DFT-LDA predicts that Cu₂SiSe₄ in I4̄2m (+1.6% biaxial strain parallel to (110)) has a mean density of states in a window of roughly ±0.2 eV centred on E_F of 0.807 states/eV per atom. PBEsol+U+SOC gives Bi₂FeF₈ in C2/m (+1% biaxial strain parallel to (001)) a magnetic moment per atom of 0.36 Bohr magnetons per atom. r2SCAN meta-GGA gives HgK₄P₂ in R3̄m (+1% biaxial strain parallel to (112̄0)) a V/N of 36.3 Å^3/atom. Experiment gives unstrained HgK4P2 (R-3m) a volume of 35.78 Å³/atom (diffraction). PBEsol+DMFT gives Sc4TiMnNi6 in P-3m1 a largest paramagnetic-state d-shell local moment at long times of 3.036 μB and a largest instantaneous d-electron local moment of 3.299 μB.